DFT results

Compound  Space group  Case  Functional  Result  experimental value
Li3GaGeO5  Pna2_1  -  r2SCAN  crystallographic density D_x 3.81 g/cm3; energy relative to the most stable decomposition products -5 meV atom⁻¹; E_coh 4.74 eV/atom  -
Mg8Al8O7N8S  P1  -  HSE06  mean atomic volume 11.5 Å³/atom  -
MnSiF6  R-3  -  r2SCAN+U  crystallographic density D_x 3.43 g/cm3; energy relative to the most stable decomposition products -54 meV atom⁻¹  -
ordered InAs0.5P0.5  P-4m2  H interstitial defect  the study of a defect (r2SCAN+rVV10, against HSE06's band edges)  ΔE_f of the defect at midgap under optimal growth conditions for its formation 1.36 eV  -
CsLaCdS3  Cmcm  -  r2SCAN+rVV10  smallest vertical gap to the next band up among states near the conduction band edge 0.32 eV; lightest principal electron mass 0.30 m0; electron effective mass in the heaviest direction 0.57 m0; absolute CBM offset between spin channels 0.00 eV; CB to CB+1 separation ΔE at the CBM k-point 0.52 eV; minimum VB1–VB2 splitting over states near the VBM 0.00 eV  -
Sm2NiMnO6  P21/c  -  r2SCAN  mean atomic volume 11.1 Å³/atom  -
SrNi2Ga2  I4/mmm  (0 0 1) surface, slab: large  RPBE  adsorption energy of atomic hydrogen at the GGA-RPBE level 0.04 eV  -
YBiSe3  Pnma  -  HSE06+D3  formation energy -1.32 eV/atom  -
Sr8ZnMn3Ge8O4S24  I-4  -  r2SCAN  crystallographic density D_x 3.46 g/cm3; energy relative to the most stable decomposition products 0 meV atom⁻¹; E_coh 4.36 eV/atom  -
GdTa3O9  Pnma  (0 1 1) surface  r2SCAN  surface energy 1.34 J/m2  -
ordered Cd0.25Zn0.75S  P-43m  -  r2SCAN  calculated minimum direct band gap 2.29 eV  Cd0.25Zn0.75S (alloy, P63mc): band gap = 3.2 eV (film, optical absorption)
fluorite-type PtSn2  -  (1 1 0) surface  LDA  E_vac − E_F 4.70 eV  -
Ti11O18  P1  (1 0 1) surface  r2SCAN  ΔE_H* (r2SCAN) -0.136 eV  -
ordered Mg0.8Cd0.2Te  P3m1  (11-20) surface  the study of adsorption in HSE06+D4 (starting from r2SCAN+rVV10's structures)  ΔE_ads(CO) at the HSE06-D4 level -0.51 eV  -
Li8As2Se  Immm  -  r2SCAN+rVV10  G 33 GPa; Young's modulus 78 GPa  -
CrP2  C2/m  interstitial H  r2SCAN  binding energy of a single interstitial H atom -1.20 eV; volume change on inserting one H atom 3.2 Å3; change in total magnetic moment of the cell on adding one H atom 0.00 Bohr magnetons  -